Simulation summary

We ran LDA on CdCuGe2O6 (space group R3) and found that its DOS within ~0.2 eV of EF is 0.359 states/eV per atom, its spin polarization near EF is -97.01 % and its largest local spin magnetic moment μ_spin is 0.585 μ_B.
When GeC5Si2 (space group Cm, no. 8) (uniaxially strained by -1% along [100]) is calculated with MACE-MPA-0 (machine-learned potential), the average volume per atom is 9.6 Å3/atom.
When FePdPt2 (space group P4/mmm, no. 123) (in the FePdNi2 lattice) is calculated with LDA (VWN), the DOS within ~0.2 eV of EF is 1.184 states/eV per atom, the spin polarization near EF is -38.17 % and the largest local spin magnetic moment μ_spin is 2.664 μ_B.
We ran r2SCAN on PbCaZr2O6 (space group Cmmm, no. 65) and found that its ΔHf is -3.09 eV atom⁻¹.
We ran PBE on WTa3 (space group P4/mmm) and found that its average volume per atom is 17.6 Å3/atom.
We ran SevenNet-0 (machine-learned potential) on GaInO3 (space group R-3) and found that its lowest q = 0 optical phonon frequency ν_opt (minus sign if imaginary) is 121.3 cm⁻¹.
We ran PET-MAD-S 1.6 (machine-learned potential) on cubic Rb2SnI6 (+2.4% biaxial strain parallel to (001)) and found that its E(ε) − E(0) is 1.199 meV per atom and its direction-averaged in-plane stress σip (positive for tension) is 0.228 GPa.
We ran WC on ordered GaP0.2As0.8 (space group I-4, no. 82) (-1.5% biaxial strain parallel to (001)) and found that its E(ε) − E(0) is 3.853 meV per atom and its direction-averaged in-plane stress σip (positive for tension) is -1.855 GPa.
We ran PBE on NbV (space group Pm-3m, no. 221) (in the NbW lattice) (remark: doubtful) and found that its DOS within ~0.2 eV of EF is 1.835 states/eV per atom and its largest local spin magnetic moment μ_spin is 0.471 μ_B.
When ordered Sc0.5Ga0.5N (space group R-3m, no. 166) is calculated with LDA, the lowest q = 0 optical phonon frequency ν_opt (minus sign if imaginary) is 136.2 cm⁻¹.
As measured, LuVO4 (I41/amd) has a band gap of 3.8 eV (single crystal). We ran B3LYP on scheelite-type LuVO4 and found that its calculated bandgap is 4.34 eV.
We ran PET-OMAD-S+D3(BJ) (machine-learned potential) on Al2SeS (space group R3m) and found that its single-crystal elastic constant C44 is 14.82 GPa.
We ran HSE06@PBE on ordered GaP0.125As0.75Sb0.125 (space group Pmm2, no. 25) (-1% biaxial strain parallel to (001)) and found that its calculated bandgap is 1.12 eV.
Measurements on BAs (F-43m) find a volume of 13.63 Å³/atom (diffraction). We ran LDA on BAs (space group Fmm2) and found that its average volume per atom is 18.1 Å3/atom.
We ran WC on Li2BiAsO6 (space group P4/m) (remark: doubtful) and found that its DOS within ~0.2 eV of EF is 0.138 states/eV per atom.
When a freestanding sheet of SnSc2Te4 is calculated with HSE06, the ionisation energy is 5.23 eV.
When Si4C3Ge (space group P63mc) is calculated with rev-vdW-DF2, the a-axis length is 3.048 Å, the lattice constant c is 26.06 Å, the density ρ is 3.501 g/cc and the average distance from each atom to its closest neighbor is 1.958 Å.
We ran HSE06 on LiCu3O2 (space group R-3m, no. 166) and found that its calculated lowest direct band-gap energy E_dir is 2.679 eV.
We ran LDA on CuGaO2 (space group I4mm, no. 107) (at 16 gigapascals) and found that its mean carrier speed at the Fermi energy is 6.379 10⁵ m/s.
As measured, unstrained SnO2 (P42/mnm) has an electron mass of 0.3 m_e (density-of-states). We ran PBEsol on cassiterite (SnO2) (uniaxially strained by +2% along [100]) and found that its conduction-band effective mass is 0.18 mₑ.
When ordered Ga0.5Al0.5N (space group Pmn21, no. 31) is calculated with GLLB-SC, the calculated bandgap is 4.39 eV.
When Co3Ni3Cd2N2 (space group Pmmm, no. 47) is calculated with HSE06, the largest local spin magnetic moment μ_spin is 1.656 μ_B.
When a freestanding sheet of TaMoS4 (biaxial strain ε∥ = +1.5%) is calculated with PBEsol, the workfunction is 6.03 eV.
In experiments on ZnSe (P63mc), the band gap is 2.8 eV (wurtzite). We ran r2SCAN on wurtzite ZnSe (space group P63mc) and found that its calculated bandgap is 1.92 eV.